{"formula": "orthorhombic MoO3", "xc": "rev-vdW-DF2", "atomic volume [A^3/atom]": 12.9, "experiment": "volume = 12.68 Å³/atom (diffraction)"}
{"formula": "antifluorite Na2S", "sg": "Fm-3m", "xc": "MACE-MPA-0 (a learned potential that was trained on PBE), at its own relaxed structure and not DFT's", "atomic volume [A^3/atom]": 23.7, "experiment": "volume = 23.39 Å³/atom (diffraction)"}
{"formula": "B27-TiB", "xc": "revTPSS", "atomic volume [A^3/atom]": 10.5, "experiment": "volume = 10.67 Å³/atom (diffraction)"}
{"formula": "CsLu7Se11", "sg": "Cmce", "xc": "vdW-DF2", "atomic volume [A^3/atom]": 30.9, "experiment": "volume = 28.19 Å³/atom (293 K, diffraction)"}